Calculated properties

At the Boltzmann equation in the hybrid HSE06, with Ti's mass set to 178.5 level, karrooite (MgTi2O5) (Cmcm) (temperature: 300, mass of: Ti, mass: 178.5) shows a κ_C/(κ_P + κ_C) at T = 300 K (phonon BTE, HSE06, mass substitution on one element) of 5.40 %, a four-phonon scattering fraction for heat-carrying phonons at 300 K (BTE, HSE06, one element's mass changed) of 7.5 %, a MFP above which phonons carry half of the heat at 300 K (HSE06 Boltzmann transport, mass of one element altered) of 101.1 nm, an a-axis lattice thermal conductivity at 300 K (BTE, HSE06, atomic mass of one element modified) of 10.21 W m-1 K-1, a lattice thermal conductivity along the b axis at 300 K from the Boltzmann transport equation in HSE06 with the atomic mass of one element changed of 6.74 W m-1 K-1 and a lattice thermal conductivity along the c axis at 300 K (BTE, HSE06) with the atomic mass of one element altered of 8.39 W m-1 K-1.

At the r2SCAN level, Ti2W (P-3m1) shows a K_0 of 165 GPa.

According to AMSET without the carriers' screening of phonons (r2SCAN's bands fitted to HSE06's, with spin-orbit coupling), MgAl2Te4 (I-4) has an AMSET-calculated electron mobility μ_e at 300 K of 90 cm²/Vs, a peak n-type thermoelectric power factor S²σ at 300 K from AMSET of 13.9 μW/(cm K²), a thermoelectric power from AMSET for 10¹⁹ electrons/cm³ at 300 K of -307 uV/K, a zT_max (n-type, 300 K, assumed κ_lat) of 0.30, an electron drift mobility along the second-best axis at T = 300 K from AMSET of 79 cm²/Vs and an inverse electron lifetime due to polar phonons in the impurity-free crystal at 300 K of 33.5 per ps.

According to Boltzmann equation in PBEsol, hafnon (HfSiO4) (temperature: 300, grain: 20) has an isotropic average of κ_ph at T = 300 K from the Peierls-Boltzmann equation at the PBEsol level of 19.48 W m-1 K-1, a lowest directional κ_L at 300 K from the PBEsol phonon Boltzmann transport equation of 18.75 W m-1 K-1, a lattice thermal conductivity anisotropy κ_max/κ_min at 300 K (PBEsol, BTE) of 1.12, a PBEsol-BTE average phonon linewidth normalized by frequency at 300 K of 1.08 %, a coherence fraction κ_C/κ_L at 300 K (PBEsol, BTE) of 1.66 % and a directionally averaged κ_L at 300 K for 20 nm grains from the PBEsol phonon BTE of 5.74 W m-1 K-1. When it is measured, the thermal conductivity is 11 W/(m K) (polycrystal, 295 K).

At the r2SCAN level, Cr2TiTe4 (C2/m) shows a volume of 25.4 Å³ per atom.

At the the RPA on the bulk modulus (on r2SCAN's orbitals) level, ThRh5As2 (Immm) shows a RPA bulk modulus of 198 GPa.

At the r2SCAN level, Mn2Co3Ga (Cmmm) shows a ρ of 8.36 g/cc, an energy above the convex hull of competing phases of 45 meV per atom, an energy of cohesion of 4.08 eV/atom and a total density of states (TDOS) at E_F of 0.43 per eV per atom.

At the r2SCAN level, ordered Hf2Cd0.5Zn0.5(001) (Cmmm) shows a surface energy per unit area of 1.96 J/m^2.

According to r2SCAN, Nb3P(110) (P42/n) has a surface energy per unit area of 1.99 J/m^2.

At the r2SCAN level, Ca2Pd2Bi (P4/mbm) shows a magnetic moment per atom of 0.00 μB/atom.

According to r2SCAN, with independent particles, La2Zn3Ge6 (Cmcm) has an imaginary refractive index k of the film at 365 nm of 3.68 and a real part of the film's complex refractive index at 365 nm of 2.82.

According to r2SCAN, LuNi4As2(210) (P42/mnm) (no spin) has a surface energy per unit area of 1.59 J/m^2.

At the HSE06 level, ZnMnGa4Se8 (P-4) shows a calculated min. direct gap of 2.59 eV and a calculated band-gap energy (incl. SOC) of 2.53 eV.

According to the Bethe-Salpeter equation for an X-ray absorption spectrum (on r2SCAN's bands), TlPbCuAs2S5 (P-1) (remark: at one of S's 5 sites) has a Bethe–Salpeter S 1s photoabsorption cross section at the lowest-energy peak of 0.34 Mb.

At the phonons at Γ and the response to a field (r2SCAN) level, Na2SiO3 (Cmc21) shows an AMSET input static dielectric constant ε_0 of 5.1 and an effective phonon energy for polar optical scattering of 61 meV.

At the Boltzmann equation in r2SCAN+U+rVV10, with V's mass set to 24.3 level, Ca2VCl6 (C2/m) (temperature: 300, mass of: V, mass: 24.3) (remark: without scattering by spins) shows a r2SCAN+U Boltzmann-transport lattice thermal conductivity κ_lat at 300 K, averaged over x, y and z, with the mass of one element artificially changed of 3.45 W m-1 K-1, a lattice thermal conductivity along the most conductive direction at 300 K from the Boltzmann transport equation (r2SCAN+U, atomic mass of one element changed) of 5.30 W m-1 K-1, a lattice thermal conductivity along the least conductive direction at 300 K (BTE, r2SCAN+U, atomic mass of one element modified) of 0.75 W m-1 K-1, a directionally averaged lattice thermal conductivity of the isotopically pure crystal at 300 K from the Boltzmann transport equation using r²SCAN+U, with an altered atomic mass for one element of 3.50 W m-1 K-1, a r²SCAN+U phonon BTE thermal conductivity in the a direction at 300 K with a modified mass for one atomic species of 2.40 W m-1 K-1 and a lattice thermal conductivity along the b axis at 300 K (BTE, r2SCAN+U) with the atomic mass of one element modified of 5.30 W m-1 K-1.

According to r2SCAN+rVV10, Mg3Pd4Bi (R-3m) has a formation energy of -0.57 eV/atom.

According to Meep, on r2SCAN, Hf2TiC2 (C2/m) has a wire-grid polarisation extinction ratio for 365 nm light of 24.1 dB and a transmittance of the wire-grid polariser at a wavelength of 365 nm of 66 %.

According to r2SCAN, from the Fermi surface, CaGa2Al2 (I4/mmm) has a mean intraband plasma frequency of 4.58 eV.

At the Boltzmann equation in r2SCAN+rVV10 level, B1 SrTe shows a r2SCAN BTE coherent share of κ_lat at 300 K of 0.48 %, a ratio of maximum to minimum directional lattice thermal conductivity at 300 K from the Boltzmann transport equation with the r2SCAN functional of 1.00, a worst-direction phonon thermal conductivity k_ph at 300 K (Boltzmann transport, r2SCAN) of 11.19 W m-1 K-1, an average phonon linewidth-to-frequency ratio at 300 K from the Boltzmann transport equation with r2SCAN of 0.83 % and a r2SCAN BTE lattice thermal conductivity at 300 K, averaged over x, y and z of 11.19 W m-1 K-1.

At the anisotropic Eliashberg theory in PBEsol level, Zr2Te3 (R-3) shows a superconducting critical temperature T_c (anisotropic Migdal–Eliashberg) of 0.6 K.

At the r2SCAN+rVV10 level, NbIBr3(121) (Immm) shows a surface energy per unit area of 0.23 J/m^2.

At the HSE06+D3 level, ScInSe3 (Cmc21) shows a formation energy of -1.25 eV/atom.

At the r2SCAN+rVV10 level, Sr3CaO4 (Pm-3m) shows a K_0 of 101 GPa.

According to r2SCANh, BiZn2VO6 (P-1) has a calculated min. direct gap of 3.92 eV, a ρ of 6.24 g/cc and an energy above the convex hull of competing phases of 0 meV per atom. In experiments on BiZn2VO6 (P-1), the band gap is 2.4 eV (powder, diffuse reflectance).

According to Boltzmann equation in r2SCAN+D4, with Ti's mass set to 91.2, TiS3 (P21/m) (temperature: 300, mass of: Ti, mass: 91.2) has a κ_l,avg (300 K, BTE, r2SCAN, mass of one element modified) of 8.08 W m-1 K-1, a largest principal value of the r2SCAN BTE lattice thermal conductivity tensor at 300 K with the mass of one element artificially altered of 16.11 W m-1 K-1, a minimum over directions of the lattice thermal conductivity κ_l at 300 K from r2SCAN Boltzmann transport with mass substitution on one element of 1.27 W m-1 K-1, a κ_lat anisotropy ratio (max/min) at 300 K from the r2SCAN phonon BTE with mass substitution on a single element of 12.66, a r2SCAN BTE isotope-pure κ_ph at T = 300 K, averaged over directions, with one element assigned a different mass of 8.14 W m-1 K-1 and a r²SCAN BTE mode-averaged phonon linewidth normalized by frequency at 300 K with mass substitution on one element of 2.25 %.

At the phonons alone in r2SCAN, at 300 K level, GaTi3N2 (P63/mmc) shows an electron mean free path λ at 300 K (r2SCAN, with any SOC correction) of 2.8 nm and an intrinsic (phonon-limited) resistivity ρ at 300 K of 76.57 micro-ohm cm.

According to r2SCAN, Y6Ga2N (Fm-3m) has a relative spread of the superconducting gap over the Fermi surface (r2SCAN, with any SOC correction) of 73 %, a clean-limit λ_L (r2SCAN, SOC-corrected where applicable) of 96 nm, a r2SCAN superconducting coherence length in the clean limit, including any spin-orbit correction of 320 nm, a product λ⟨ω²⟩ of EPC constant and mean square phonon frequency in r2SCAN, with any SOC correction of 232 meV² and an ω_log of 13.9 meV.

At the strained cells' levels (r2SCAN, without spin-orbit coupling) level, Ca9Sn3O2 (P-3m1) shows a hole deformation potential of 2.2 eV.

At the HSE06 with spin-orbit coupling where it matters, at 300 K level, BiInO4 (P2/c) (carriers: electrons) shows a conduction-band DOS effective mass from HSE06 of 0.16 m0.

According to r2SCAN, from the optical spectrum, PrIrSb (Pnma) has a Drude plasma frequency of 3.40 eV.

At the r2SCAN level, LiMg3Pb2 (Ibam) shows a volume of 23.7 Å³ per atom.